First-principles data

crystal, space group, case, functional, remark, top optical phonon [cm-1], lab value
LaPtGaN, P4/nmm, -, PET-OMat-S (machine-learned potential), without LO-TO splitting, 571, -
BiSr4Br5, C2/m, -, PBEsol, without LO-TO splitting, 150, -
Mg2SnO4, P-3m1, -, PBEsol, without LO-TO splitting, 720, -
Al2InP2As, P3m1, -, PET-MAD-S 1.6 (machine-learned potential), without LO-TO splitting, 451, -
FePd6Ni, P4/mmm, -, MACE-MPA-0 (machine-learned potential), without LO-TO splitting, 210, -
AlNi5, Pmmn, -, PBEsol, without LO-TO splitting, 351, -
CSe2, P42/mnm, at 2 GPa, LDA, without LO-TO splitting, 1252, -
ZnSr2GeN, P21/m, -, PBEsol, without LO-TO splitting, 567, -
C4H4N8O2, P21/c, at p = 6 GPa, rVV10, without LO-TO splitting, 3250, -
NiIr7, I4/mmm, -, PBEsol, without LO-TO splitting, 211, -
yttrium orthoarsenate (YAsO4), P21/c, -, SevenNet-l3i5 (machine-learned potential), without LO-TO splitting, 765, "YAsO4 (I41/amd): highest zone-centre phonon = 888 cm⁻¹ (powder, Raman)"
PbHfMg2, P4/mmm, -, HSE06, without LO-TO splitting, 262, -
Ga2Au2ZrMg2, R-3m, -, PET-MAD-S 1.6 (machine-learned potential), without LO-TO splitting, 284, -
BaLi4Sb2, R-3m, -, PET-MAD-S 1.6 (machine-learned potential), without LO-TO splitting, 364, -
RhCo, P4/nmm, -, MACE-MPA-0 (machine-learned potential), without LO-TO splitting, 218, -
AlB2-type VB2, P6/mmm, -, PBEsol, without LO-TO splitting, 945, -